* Ni7Au2 [P-31m, #162]: r2SCAN calculated band gap 0.00 eV
* MgInVS4 [Imma, #74]: HSE06 calculated band gap 1.75 eV
* K2CeHo2S6 [C2/m, #12]: HSE06 (remark: 4f levels left out) calculated band gap 2.54 eV
* Cu2Si [Cm]: r2SCAN calculated band gap 0.00 eV
* Ti2NiPtSn2 [Pm, #6]: HSE06 calculated band gap 0.62 eV
* C14H19N7 [P-1, #2]: HSE06 calculated band gap 5.47 eV
* Rb2Hg2CrBr4 [I4/mmm, #139]: HSE06 calculated band gap 1.89 eV
* BaScPuO6 [P-31c, #163]: r²SCAN+U calculated band gap 2.13 eV
* K3TmV2O8 [P-3m1]: HSE06 (remark: 4f levels left out) calculated band gap 4.98 eV
* TiPdAgIn [F-43m]: r2SCAN calculated band gap 0.00 eV
* C14H12ClIN2O3 [P-1, #2]: HSE06 calculated band gap 3.99 eV
* Ca2RuN3 [Cmce, #64]: HSE06 calculated band gap 0.00 eV
* Na3RaAs2 [Immm, #71]: HSE06 calculated band gap 1.30 eV
* Cs2Ce3S6 [C2/m, #12]: HSE06 calculated band gap 1.39 eV
* C16H12N2S2 [P21/m, #11]: HSE06 calculated band gap 2.46 eV
* Mg3Ga [P63/mmc, #194]: r2SCAN calculated band gap 0.00 eV
* SrCa5O6 [C2/m]: GW (G₀W₀@r²SCAN) calculated band gap 6.30 eV
* Na2(O2)Cl [C2/m, #12]: HSE06 calculated band gap 2.18 eV
* Sr2GaSnN [P21/m, #11]: HSE06 calculated band gap 0.12 eV
* ZnCo4O8 [C2/m, #12]: HSE06 calculated band gap 2.35 eV
* La4GeAsS2 [P2/m, #10]: r²SCAN+rVV10 calculated band gap 0.00 eV
* C2H5N4O3PZn [P21/c, #14]: HSE06 calculated band gap 6.10 eV
* Pd6Au5As [Immm]: HSE06 calculated band gap 0.00 eV
* NdScO3 [Pnma, #62]: HSE06 (remark: 4f levels left out) calculated band gap 6.15 eV; vs expt.: NdScO3 (Pnma): band gap = 5.52 eV (film, ellipsometry)